DFT results

| Formula | Space group | System | experimental value | Theory | Remark | Result |
|---|---|---|---|---|---|---|
| CuCdBeGaTe<sub>4</sub> | I-4 | temperature: 300 | - | r2SCAN+rVV10 | - | κ<sub>L</sub> along c at 300 K (r2SCAN-BTE) 6.65 W/mK |
| AgGa<sub>2</sub>Si<sub>2</sub>AsP<sub>4</sub> | P2<sub>1</sub> | - | - | HSE | - | calculated E<sub>g</sub> 1.80 eV |
| Tl2BaSnSe4 | P-421c | temperature: 300 | - | r2SCAN+rVV10 | - | lattice thermal conductivity along the most conductive direction at 300 K (BTE, r2SCAN) 0.30 W/mK; isotopically pure average lattice thermal conductivity at 300 K (r2SCAN, BTE) 0.29 W/mK; four-phonon scattering fraction for heat-carrying modes at 300 K from the Boltzmann transport equation with r2SCAN 23.6 %; phonon mean free path at 50% cumulative lattice thermal conductivity at 300 K (BTE, r2SCAN) 1.1 nm; lattice thermal conductivity κ<sub>a</sub> at 300 K from r2SCAN BTE calculations 0.29 W/mK; κ<sub>lat</sub>,b (300 K, BTE, r2SCAN) 0.29 W/mK |
| RbMoBr4 | P21/c | temperature: 300 | - | Boltzmann equation in r2SCAN | without scattering by spins | BTE-calculated mean phonon thermal conductivity κ<sub>ph</sub> at 300 K using the r²SCAN functional 0.26 W/mK; smallest eigenvalue of the κ<sub>L</sub> tensor at 300 K (r2SCAN-BTE) 0.15 W/mK; lattice thermal conductivity anisotropy ratio κ<sub>max</sub>/κ<sub>min</sub> at 300 K (BTE, r2SCAN) 2.33 |
| NdNiSb<sub>2</sub> | P4/nmm | - | - | r²SCAN | - | ρ<sub>calc</sub> 7.85 g cm⁻³; energy relative to the most stable decomposition products 45 meV/atom; Fermi-level density of states 0.59 per eV per atom |
| NiGa<sub>4</sub>Al<sub>5</sub> | P4/mmm | (1 0 5)-oriented surface, nonmagnetic calculation | - | r²SCAN | - | surface formation energy 0.76 J m-2 |
| GaGe<sub>2</sub> | I4<sub>1</sub>/amd | - | - | r²SCAN | - | incompressibility 61 GPa |
| ScAlF6 | R-3 | - | - | r²SCAN | - | electronic part of the relative permittivity at the r²SCAN level 2.06 |
| Hf2ZrB2C2 | R3m | - | - | r²SCAN | - | magnetization M 0.00 μ_B/atom |
| Zn<sub>3</sub>Al | R-3m | - | - | r2SCAN, from the Fermi surface | - | average Drude plasma frequency 7.70 eV |
| Ca<sub>2</sub>AgO<sub>3</sub> | Aem2 | - | - | HSE | - | calculated minimum direct band gap 1.04 eV; calculated band gap including spin-orbit coupling 1.00 eV |
| SrLa<sub>2</sub>Ta<sub>2</sub>O<sub>3</sub>N<sub>4</sub> | Cmc2<sub>1</sub> | - | - | HSE | - | calculated minimum direct band gap 1.84 eV |
| Rb<sub>4</sub>Hf<sub>4</sub>Ge<sub>3</sub>O<sub>16</sub> | Pc | - | - | r2SCANh | - | volume per atom 20.1 A^3/atom |
| TbCuGeH<sub>2</sub> | P6<sub>3</sub>/mmc | - | - | r²SCAN | - | ρ<sub>calc</sub> 8.37 g cm⁻³; Fermi-level density of states 0.048 per eV per atom |
| 2H beta-GaSe | - | - | volume 24.24 Å³/atom (diffraction) | HSE06+D3 | - | volume per atom 23.5 A^3/atom |
| LiBe<sub>2</sub>AlS<sub>4</sub> | I-42m | - | - | r²SCAN | - | calculated minimum direct band gap 3.72 eV |
| LiPd2Be15 | P3m1 | (0001) surface | - | r²SCAN | - | surface formation energy 1.75 J m-2 |
| LiAgTe<sub>6</sub> | P1 | (1 0 0)-oriented surface | - | r2SCAN+rVV10 | - | surface formation energy 0.28 J m-2 |
| GeOF<sub>2</sub> | Pna2<sub>1</sub> | - | - | r²SCAN | - | incompressibility 12 GPa |
| 24R-SiC | R3m | (01-12) surface | SiC (hexagonal, P63mc): mean surface energy 3 J/m² | r²SCAN | may be polar | surface formation energy 3.80 J m-2 |
| Bi8TiF6 | P21/m | - | - | r²SCAN | - | ΔE<sub>f</sub> -1.63 eV/atom |
| AgGaTe<sub>2</sub> | Pna2<sub>1</sub> | - | - | HSE | - | magnetization M 0.00 μ_B/atom |
| Cs2HgSnTe4 | P4/nbm | - | - | r2SCAN+rVV10 | - | ΔE<sub>f</sub> -0.73 eV/atom |
| Sc<sub>2</sub>Ti<sub>4</sub>O<sub>11</sub> | C2/c | - | - | HSE | - | calculated minimum direct band gap 4.31 eV |